Calculated properties

ordered Hg$_{0.5}$Zn$_{0.5}$Te(11$\bar{2}$0) slab [R3m, no. 160], 4.4 Å film | DFT-LDA | ionization energy: 5.35 eV
ordered InP$_{0.5}$As$_{0.5}$ [R3m, no. 160], substitutional Sn impurity at the In site (SnIn) (next to 1 As and 3 P), 1 in 14 | GGA-PBE | calculated gap between filled and empty levels: 0.000 eV
MoSi$_2$C$_3$(0 1 0) slab [Imm2, no. 44], 19.3 Å film | GGA-PBE | density of states within about 0.2 eV of the Fermi level: 0.388 states/eV per atom
Be$_2$YN$_2$Br [P$\bar{6}$m2, no. 187], neutral N-site vacancy (VN), 24-atom cell, from the pure elements | MACE-MPA-0 (machine-learned potential) | formation energy: 2.10 eV
Ti$_2$Si$_3$C$_5$ [P3m1, no. 156] | DFT-LDA (remark: doubtful: it includes the strain energy of another functional's geometry) | formation energy: -0.16 eV/atom
LaYTa$_2$O$_8$ [P2, no. 3], substitutional W impurity at the Ta site (WTa) (site 1 of 2), 1 in 4 | PBE0@PBE | calculated widest gap near the Fermi level: 3.392 eV | calculated gap between filled and empty levels: 2.291 eV | net spin moment of the cell: 1 μB | largest spin moment on one atom: 0.651 μB
CoAl$_5$ [P2/m, no. 10], neutral Al antisite on the Co site (AlCo), 36-atom cell, Al-rich | PET-OMat-S (machine-learned potential) | formation energy: 0.19 eV
ordered GaP$_{0.5}$As$_{0.5}$(11$\bar{2}$0) slab [P3m1, no. 156], 7.8 Å film | DFT-LDA | electron affinity: 3.98 eV
strontium titanate [P4/mmm, no. 123], substitutional Y impurity at the Sr site (YSr), under +1% of biaxial strain in the (001) plane, 1 in 6 | RPBE (remark: doubtful: it includes the strain energy of another functional's geometry) | substitution energy: -0.26 eV
lithium bismuthide(0001) slab [P6$_3$/mmc, no. 194], 12.7 Å film | PBE+D3(BJ) | electron affinity: 2.36 eV
CaZn5 [P6/mmm] | MACE-MPA-0 (machine-learned potential) | formation energy: -0.23 eV/atom; vs experiment: formation enthalpy = -33 kcal/mol (hexagonal, 298 K)
Nb2AsP [Imm2], (010) surface, 6.8 Å film | r²SCAN | density of states within about 0.2 eV of the Fermi level: 0.504 states/eV per atom
PZT 50/50 [Pm, no. 6] | B3LYP | calculated widest gap near the Fermi level: 3.989 eV | calculated gap between filled and empty levels: 3.989 eV
Ti$_3$Ta$_3$Ru$_4$Cu$_2$ [P$\bar{3}$m1, no. 164] | r2SCAN+SOC | density of states within about 0.4 eV of the Fermi level: 0.513 states/eV per atom
beta-HgS [F-43m], (110) surface, 12.5 Å film | HSE03 | calculated smallest direct gap: 1.058 eV; vs experiment: HgS (F-43m): optical gap = 0.54 eV (film, absorption edge from transmission and reflection)
InNbP$_2$Br$_2$ [Pm, no. 6] | PBE+D3(BJ) | formation energy: -0.39 eV/atom
TaSiC$_2$ [P6$_3$mc, no. 186], substitutional Fe impurity at the Si site (FeSi), 1 in 8 | GGA-PBE | lattice constant a: 3.240 Å | lattice constant c: 10.99 Å | mean distance from the doped site to its 4 nearest neighbours: 2.043 Å | change in volume per atom: 0.184 %
CdHgPCl [R3m, no. 160] | PET-MAD-S 1.6+D3(BJ) (machine-learned potential) | shear modulus (Hill average): 9.99 GPa | Young's modulus (Hill average): 27.37 GPa | elastic constant C11: 83.89 GPa | elastic constant C12: 49.69 GPa | elastic constant C13: 13.21 GPa | elastic constant C33: 39.01 GPa
GeSc2Te4, sheet | GGA-PBEsol | ionization energy: 5.29 eV
InAsS$_4$ [P2/m, no. 10] | PBE+D3(BJ) | volume: 20.5 Å³/atom
Cu2InAlO4 [C2/m], (010) surface, 4.6 Å film | GGA-PBE | surface energy: 0.90 J/m2
ordered In$_{0.5}$Ga$_{0.5}$S [R3m, no. 160], sheet, 3 layers | r2SCAN+rVV10 (remark: doubtful) | electron affinity: 5.18 eV
GeSi$_2$ [P3m1, no. 156] | GGA-PBE | formation energy: 0.03 eV/atom
cadmium orthosilicate(0 1 0) slab [Pbam, no. 55], 4.9 Å film | HSE06+D4 | ionization energy: 5.50 eV